Computed values

[rVV10] hcp Tm in #194: elastic modulus C33 = 94.6 GPa, elastic modulus C44 = 29.8 GPa, elastic modulus C66 = 30.2 GPa [expt.: C33 81.5 GPa (ultrasonic velocities at room temperature), C44 28.2 GPa (ultrasonic velocities at room temperature)]
[vdW-DF-cx] cubic ZrN: elastic modulus C33 = 583 GPa, elastic modulus C44 = 119 GPa, elastic modulus C66 = 119 GPa [expt.: C44 138 GPa (rock salt)]
[vdW-DF-cx] tetragonal TlInSe2 in I4/mcm: elastic modulus C33 = 79.8 GPa, elastic modulus C44 = 14.8 GPa, elastic modulus C66 = 13.3 GPa [expt.: C33 83.54 GPa (single crystal, ultrasonic pulse-echo overlap), C44 11.88 GPa (single crystal, ultrasonic pulse-echo overlap), C66 11.24 GPa (single crystal, ultrasonic pulse-echo overlap)]
[revPBE] CeRhAs in Pnma: elastic modulus C33 = 189 GPa, elastic modulus C44 = 26.6 GPa, elastic modulus C66 = 33.8 GPa
[B3LYP] KI in Fm-3m: elastic modulus C33 = 22.1 GPa, elastic modulus C44 = 4.2 GPa, elastic modulus C66 = 4.2 GPa [expt.: C44 3.64 GPa (cubic, single crystal, 300 K)]
[revPBE+D3] spessartine (Al2Mn3Si3O12) (remark: D3 may have made this false): elastic modulus C33 = 285 GPa, elastic modulus C44 = 83.7 GPa, elastic modulus C66 = 83.7 GPa [expt.: C44 95.2 GPa (spessartite, garnet, single crystal, 298 K, 95 mol% spessartite)]
[SCAN] tetragonal Pb2CsBr5: elastic modulus C33 = 15.8 GPa, elastic modulus C44 = 9.2 GPa, elastic modulus C66 = 16.3 GPa
[revPBE+D3] Na3Li(SO4)2·6H2O in #161: elastic modulus C33 = 55.1 GPa, elastic modulus C44 = 14.5 GPa, elastic modulus C66 = 16.4 GPa